## ScAl3N4 (space group Amm2), +2% biaxial strain in the (010) plane
PET-MAD-S 1.6 (machine-learned potential) results
V/N: 11.8 Å³/atom

## Sc2HfO5 (space group Cmcm)
PET-MAD-S 1.6 (machine-learned potential) results
V/N: 13.4 Å³/atom

## Tl2H2I3Br (space group Fmm2), +0.5% biaxial strain in the (001) plane
DFT (PBEsol) results
V/N: 30.8 Å³/atom

## Cd3Zn3SeTe5 (space group P3m1)
Stillinger-Weber (force field) results
V/N: 30.0 Å³/atom

## AuCu (space group Pmmn)
MACE-MPA-0 (machine-learned potential) results
V/N: 15.2 Å³/atom
experiment: AuCu (P4/mmm): volume = 14.39 Å³/atom (diffraction)

## zinc telluride (space group P42/mnm)
DFT-LDA results
V/N: 29.4 Å³/atom
experiment: ZnTe (F-43m): volume = 28.22 Å³/atom (diffraction)

## Zn2TeSe (space group Cm), +1.6% biaxial strain in the (001) plane
DFT (PBEsol) results
V/N: 30.2 Å³/atom

## silicon carbide (space group Cmmm)
DFT-LDA results
V/N: 14.2 Å³/atom
experiment: SiC (R3m): volume = 10.35 Å³/atom (diffraction)

## zinc-blende gallium phosphide (space group F-43m)
DFT (PBEsol) results
V/N: 20.1 Å³/atom
experiment: volume = 20.24 Å³/atom (diffraction)

## MgLa2Y (space group P4mm), (001) biaxial strain, ε = +1.6%
r2SCAN meta-GGA results
V/N: 33.1 Å³/atom

## Ti3Cu3SiGe2 (space group P-62m)
r2SCAN+D3(BJ) results
V/N: 13.8 Å³/atom

## Bi2Te2Se (space group Cm)
PET-OMat-S+D3(BJ) (machine-learned potential) results
V/N: 32.1 Å³/atom

## Sc2PbSnO6 (space group R-3)
DFT (PBEsol) results
V/N: 14.0 Å³/atom

## Mg3HgRhNi (space group C2)
DFT (PBEsol) results
V/N: 17.6 Å³/atom

## Ag2ScF5 (space group Immm), under 6 GPa
r2SCAN+D3(BJ)-ATM results
V/N: 13.1 Å³/atom

## Na3MnH6 (space group R-3), (11-20) biaxial strain, ε = -2.4%
r2SCAN meta-GGA results
V/N: 10.3 Å³/atom

## SeTe2 (space group P1), (001) biaxial strain, ε = +1%
rVV10 results
V/N: 33.0 Å³/atom

## potassium dichloroiodate (space group P63/mmc)
r2SCAN+D3(BJ)-ATM results
V/N: 40.4 Å³/atom
experiment: KICl2 (P21/c): volume = 33.47 Å³/atom (diffraction)

## NaLiHgSiSe4 (space group I-4)
HSE06 hybrid DFT results
V/N: 26.2 Å³/atom

## SrNiAuZn (space group R3m)
HSE12 results
V/N: 21.9 Å³/atom

## In2AlGaSe4 (space group I-42m)
BEEF-vdW results
V/N: 27.6 Å³/atom

## Y2Fe2Ga (space group Immm)
r2SCAN meta-GGA results
V/N: 19.7 Å³/atom

## CaIrSn3 (space group I4mm)
SG4 results
V/N: 24.7 Å³/atom

## YV2Ga2 (space group I4/mmm), under 15 GPa
HISS results
V/N: 15.6 Å³/atom

## Sc3CoIn2 (space group P4/mmm), +1.2% biaxial strain in the (110) plane
BEEF-vdW results
V/N: 20.7 Å³/atom

## ZnGePSb (space group Cm)
r2SCAN meta-GGA results
V/N: 24.1 Å³/atom

## CdHgZn2Te4 (space group I-4)
Stillinger-Weber (force field) results
V/N: 31.0 Å³/atom

## CdZn4S3Te2 (space group Imm2)
vdW-DF-C09 results
V/N: 24.2 Å³/atom

## CdHg2ZnTe4 (space group R3m)
DFT-LDA results
V/N: 31.9 Å³/atom

## BaCu2SiS3Se (space group P1)
r2SCAN meta-GGA results
V/N: 23.0 Å³/atom

## Al7P5Sb2 (space group R3m)
HSE06 hybrid DFT results
V/N: 22.8 Å³/atom

## CGe7 (space group Pmm2)
HSE06 hybrid DFT results
V/N: 19.8 Å³/atom